r²SCAN predicts that rhombohedral Nb2PtCo3 (R-3m) (ε_[1-100] = +2%, uniaxial) has a volume of 13.6 Å³/atom.
r²SCAN+SOC predicts that MnTaMoIr (F-43m) (remark: doubtful) has a net moment of 0.77 μB/atom.
r²SCAN gives trigonal ordered Sr0.5Ca0.5CuAs (P-3m1) (remark: doubtful: the gap is so narrow that the bands may be crossed or inverted) a theoretical smallest direct gap of 0.714 eV.
LDA gives TaFeRh6 (P4/mmm) (remark: doubtful: it includes the strain energy of another functional's geometry) an energy of formation of -0.28 eV/atom.
PBEsol+DMFT predicts that cubic CrNi3S4 (P-43m) has a largest lasting moment of a d shell in the paramagnet of 0.220 μB, a largest instantaneous moment of a d shell of 1.930 μB and a mass enhancement of the quasiparticles of 1.529.
r²SCAN gives orthorhombic Pd10CdGaAs2 (Pmmm) a lattice constant a of 3.981 Å, a lattice constant b of 6.985 Å, a lattice constant c of 7.971 Å, a density of 10.46 g/cm³, a mean distance to the nearest neighbour of 2.569 Å and a shortest distance from Cd to its first shell of neighbours of 2.822 Å.
HSE predicts that monoclinic CuWS4 (P2/c) (at a pressure of 2 GPa) has a density of states within about 0.4 eV of the Fermi level of 0.381 states/eV per atom.
r²SCAN predicts that orthorhombic ScPt2Ga (Cmcm) has a density of 12.66 g/cm³, a mean distance to the nearest neighbour of 2.619 Å, a lattice constant a of 3.444 Å, a lattice constant b of 10.66 Å, a lattice constant c of 7.211 Å and a mean distance from the Ga site to its 9 nearest neighbours of 2.693 Å.
GGA-PBEsol predicts that U2Rh2In (P4/mbm) has an energy of formation of -0.28 eV/atom.
LDA predicts that monoclinic Zr2Sn3Se10 (C2/m) (uniaxial [010] strain of +1.6%, laterally clamped) has a theoretical band gap of 0.00 eV.
r²SCAN predicts that tetragonal Ba2CdO3 (I4/mmm) (cell parameters taken from Sr2CdO3) has a shear modulus (Hill average) of 31.42 GPa, a Young's modulus (Hill average) of 88.02 GPa, an elastic constant C11 of 188.4 GPa, an elastic constant C12 of 141.9 GPa and an elastic constant C13 of 98.80 GPa.
LDA predicts that tetragonal Sc3Au2In (P4/mmm) has a volume of 19.0 Å³/atom.
GGA-PBEsol predicts that trigonal MgPbSnTe3 (P3m1) (remark: without LO-TO splitting) has a top optical phonon of 196 cm-1.
HSE gives manganese aluminum boride MAB phase (-1.2% equibiaxial strain in (100)) a density of states within about 0.2 eV of the Fermi level of 0.098 states/eV per atom, a spin polarisation near the Fermi level of 99.26 %, a largest spin moment on one atom of 0.616 μB, an energy relative to the unstrained cell of 4.584 meV/atom and a mean in-plane stress, positive in tension of -7.126 GPa. In the lab, unstrained Mn2AlB2 (Cmmm) shows an ordered moment of 0.71 μB (for Mn, 1.6 K, neutron powder diffraction).
GGA-PBEsol predicts that cubic MoCo2Al (Fm-3m) has an energy of formation of -0.20 eV/atom.
rVV10 predicts that monoclinic Pt2VS6 (C2/m) (cell parameters taken from Pt2TaS6) has a density of states within about 0.2 eV of the Fermi level of 0.476 states/eV per atom, a spin polarisation near the Fermi level of 91.91 % and a largest spin moment on one atom of 1.070 μB.
LDA gives orthorhombic NbIr2 (Cmcm) a theoretical band gap of 0.00 eV.
GGA-PBEsol predicts that D0a TaNi3 (ε_[100] = -1%, uniaxial) has a volume of 11.8 Å³/atom. In experiments on unstrained TaNi3 (Pmmn), the volume is 12.22 Å³/atom (diffraction).
SCAN predicts that W4BC (P2/c) has a density of states within about 0.4 eV of the Fermi level of 0.418 states/eV per atom.
GGA-PBEsol predicts that MgCd3Te4 (R3m) has a volume of 34.0 Å³/atom.
r²SCAN predicts that rhombohedral ordered Mg0.25Cd0.5Zn0.25Te (R3m) (R3m chemical order, 30% hetero-pairs) has a volume of 33.2 Å³/atom.
GFN1-xTB (tight binding) gives SiGe (P3m1) a volume of 23.2 Å³/atom.
GGA-PBEsol gives tetragonal Ni4CuSn2Sb (I4/mmm) a lowest optical phonon at the zone centre (negative if imaginary) of -107.8 cm⁻¹.
mBEEF predicts that orthorhombic FeNi5 (Cmmm) has a net moment of 1.10 μB/atom.
HSE gives Sc3Ir2Hg3 (P-62m) (on the lattice of Sc3Ir2Ag3) a density of states within about 0.2 eV of the Fermi level of 0.442 states/eV per atom, a shear modulus (Hill average) of 58.96 GPa, a Young's modulus (Hill average) of 154.9 GPa, an elastic constant C11 of 230.1 GPa, an elastic constant C12 of 119.0 GPa and an elastic constant C13 of 84.24 GPa.
HSE predicts that monoclinic dysprosium niobate has a volume of 12.4 Å³/atom.
GGA-PBEsol gives orthorhombic Ti3CrC4 (Cmmm) a volume of 9.5 Å³/atom.
HISS predicts that tetragonal Y5NiSe4 (I4/m) has a density of states within about 0.2 eV of the Fermi level of 0.534 states/eV per atom.
LDA gives monoclinic SnVPt2Se8 (P2/m) a theoretical band gap of 0.00 eV.
GGA-PBEsol predicts that hexagonal Mn4CuC2As (P-6m2) (cell parameters taken from Mn4AuC2As) has a bulk modulus of 142 GPa.
PET-MAD-S 1.6 (machine-learned potential) predicts that orthorhombic Ti2TaCu3 (Cmmm) has a lowest optical phonon at the zone centre (negative if imaginary) of 114.3 cm⁻¹.
HSE predicts that monoclinic Pb3CdBi (P21/m) has a theoretical band gap of 0.00 eV.